Computed values

C11b TaNi2 by r2SCAN -> average volume per atom 12.9 Å³ per atom; vs observed: volume 13.23 Å³/atom (diffraction)
chromium manganese antimonide CrMn3Sb4 (space group P2/m, No. 10) by r2SCAN -> net magnetization 1.83 μB per atom
rubidium bismuth fluoride RbBi2F7 (space group C2/m, No. 12) by HSE06 -> calculated Eg^dir 6.44 eV
NiCrF6 (space group R-3) by PBE -> average volume per atom 12.2 Å³ per atom
LuCmO3 (space group Cm, No. 8) by r2SCAN -> average volume per atom 14.1 Å³ per atom
potassium lanthanum antimonide K3LaSb2 (space group I-42d, No. 122) by r2SCAN -> net magnetization 0.00 μB per atom
cesium molybdenum selenide CsMo3Se3 (space group P6_3/m, No. 176) by HSE06 -> calculated bandgap 0.00 eV
silver bismuth fluoride AgBiF7 (space group Imma, No. 74), bands: r2scan, kelvin: 600 by r2SCAN+DMFT on the frontier bands at 600 K, paramagnetic -> calculated electronic gap of the paramagnetic phase from dynamical mean-field theory applied to the frontier bands 3.0 eV, persistent local magnetic moment along one axis in the paramagnetic state (frontier-band DMFT) 1 μ_B
thallium silver mercury telluride TlAgHgTe2 (space group Pnma, No. 62), treated as non-magnetic by r2SCAN+rVV10 -> average volume per atom 31.1 Å³ per atom
tungsten rhenium boride WReB2 (space group I4_1md, No. 109) by r2SCAN -> rigidity modulus 151 GPa, Young's modulus of elasticity 399 GPa
K3Nb(O2)4 (space group I-42m, No. 121) by r2SCAN -> density 3.12 g cm⁻³, energy above the lowest-energy combination of other phases 95 meV atom⁻¹, cohesive energy 4.18 eV/atom
terbium manganese tungsten oxide TbMnWO6 (space group P2_1/c, No. 14) by r2SCAN+U -> density 7.78 g cm⁻³, energy above the lowest-energy combination of other phases 44 meV atom⁻¹